crystal, space group, system, functional, result, experiment
iodargyrite (silver(I) iodide), -, at 4 GPa, PBE0, computed band gap 2.71 eV, "AgI (wurtzite, P63mc) at ambient pressure: band gap 2.8 eV (300 K)"
BN, Fm-3m, -, DFT (PBEsol), volume 5.3 Å³/atom, BN (F-43m): volume 5.91 Å³/atom (diffraction)
HgMg2S3, "P3m1, #156", -, DFT (PBEsol), bulk modulus 59 GPa, -
AuY, "Pm-3m, #221", on the lattice of MgY, r2SCAN meta-GGA, computed band gap 0.00 eV, -